DFT results

According to DFT (PBE), a (11-20)-oriented wurtzite boron nitride surface (6.4 Å thick) has a theoretical band-gap energy of 3.60 eV. Experiment gives bulk BN (hexagonal, P63/mmc) a band gap of 6.4 eV (approximate).

According to BLYP, a (11-20) slab of zinc germanium nitride (ZnGeN2) (#160) (9.7 Å thick) has a theoretical band-gap energy of 0.32 eV. When ZnGeN2 (Pna21) is measured, the band gap is 3.4 eV (vapor-liquid-solid grown, photoluminescence).

At the hybrid DFT (HSE06) level, a (110)-oriented zinc-blende mercury telluride surface (9.2 Å thick) shows a theoretical band-gap energy of 1.34 eV. In the lab, bulk HgTe (F-43m) shows a band gap of 0 eV (a semimetal, at an unstated temperature).

At the HSE06@PBE level, a 2D sheet of Ge2SeTe (#11) (2 layers thick) shows a theoretical band-gap energy of 1.19 eV.

At the DFT (r2SCAN) level, a (100) slab of silver thiophosphate (Ag3PS4) (#31) (11.3 Å thick) shows a theoretical band-gap energy of 2.17 eV. When bulk Ag3PS4 (Pmn21) is measured, the band gap is 2.43 eV (powder, diffuse reflectance).

According to hybrid DFT (HSE06), the (110) surface of rock-salt BaTe (Fm-3m) (9.8 Å film) has a theoretical band-gap energy of 2.25 eV.

According to DFT (r2SCAN), a (001)-oriented Li2HOI surface (#62) (9.9 Å thick) has a theoretical band-gap energy of 4.37 eV.

According to AM05, thiospinel CuTi2S4 (Fd-3m) has a theoretical band-gap energy of 0.00 eV. Experimentally, CuTi2S4 (Fd-3m) has a band gap of 0 eV (a metal, no gap).

At the HSE03 level, Sc4In2O9 (#8) shows a theoretical band-gap energy of 4.19 eV.

According to DFT (PBE), SnOS (#198) has a theoretical band-gap energy of 0.24 eV.

According to AM05, the (11-20) surface of GeSiC2 (R3m) (9.5 Å film) has a theoretical band-gap energy of 0.00 eV.

At the DFT (PBE) level, a (311) slab of strontiofluorite (strontium fluoride) (10.6 Å thick) shows a theoretical band-gap energy of 5.36 eV.

According to HSEsol, SnSiO4 (#65) has a theoretical band-gap energy of 3.96 eV.

According to DFT (r2SCAN), a (101)-oriented L10 NiPt surface (13.0 Å thick) has a theoretical band-gap energy of 0.00 eV. When bulk Pt0.5Ni0.5 (alloy, disordered fcc, Fm-3m) is measured, the band gap is 0 eV (a metal, no gap).

At the HSE06@PBE level, a (100)-oriented matlockite PbFCl surface (10.0 Å thick) shows a theoretical band-gap energy of 4.48 eV. As measured, bulk PbFCl (P4/nmm) has an optical gap of 4.59 eV (single crystal, transmission edge).

According to HSE06@PBE, bismuth oxide (Bi2O3) (#167) has a theoretical band-gap energy of 3.17 eV. Experiment gives Bi2O3 (phase not stated) a band gap of 2.8 eV (300 K, direct).

At the DFT (PBE) level, the (110) surface of B2 AlNi (Pm-3m) (22.5 Å film) shows a theoretical band-gap energy of 0.00 eV. Measurements on bulk AlNi (CsCl structure, Pm-3m) find a band gap of 0 eV (metallic, no gap).

According to PBE0@PBE, a 2D sheet of Ga3Te2Se (#8) (layer number N = 1) has a theoretical band-gap energy of 2.86 eV. When Ga3Te2Se (alloy, C2/m) is measured, the band gap is 1.78 eV (nanostructure, room-temperature photoluminescence).

At the DFT (r2SCAN) level, SrCa2AsBr3 (#123) shows a theoretical band-gap energy of 1.72 eV.

According to DFT (PBEsol), Ni4Fe3Pt (#139) has a theoretical band-gap energy of 0.00 eV.

At the DFT-LDA level, a (110)-oriented δ-titanium hydride surface (13.9 Å thick) shows a theoretical band-gap energy of 0.00 eV. Measurements on bulk TiH2 (Fm-3m) find a band gap of 0 eV (metallic, no gap).

According to rSCAN, TiNbMn4 (#186) has a theoretical band-gap energy of 0.00 eV.

At the WC level, AgAl (#187) shows a theoretical band-gap energy of 0.00 eV.

According to DFT (PBE), tetragonal yttrium oxychloride has a theoretical band-gap energy of 5.13 eV.